{"compound": "Na4NpO5", "space_group": "I4/m, no. 87", "method": "SevenNet-0 (machine-learned potential)", "volume [Å³/atom]": 14, "experiment": "volume 13.10 Å³/atom (298 K, diffraction)"}
{"compound": "ordered In0.4Al0.6P", "space_group": "R3m, no. 160", "system": "(10-10) biaxial strain, ε = -1.5%", "method": "SevenNet-l3i5+D3(BJ) (machine-learned potential)", "energy relative to the unstrained cell [meV/atom]": 4.363, "mean in-plane stress, positive in tension [GPa]": -2.127}
{"compound": "In2Al3N3P2", "space_group": "R3m, no. 160", "system": "uniaxial ε_[0001] = +3%, ε_⊥ = 0", "method": "PET-OMAD-S (machine-learned potential)", "energy relative to the unstrained cell [meV/atom]": 10.68, "uniaxial stress, positive in tension [GPa]": 6.927}
{"compound": "LiMgFeO3", "space_group": "Imm2, no. 44", "method": "GGA-PBEsol", "remark": "doubtful: it relaxed to a cell whose proportions differ from the given one's by over 8%", "magnetic moment [μB/atom]": 0.0}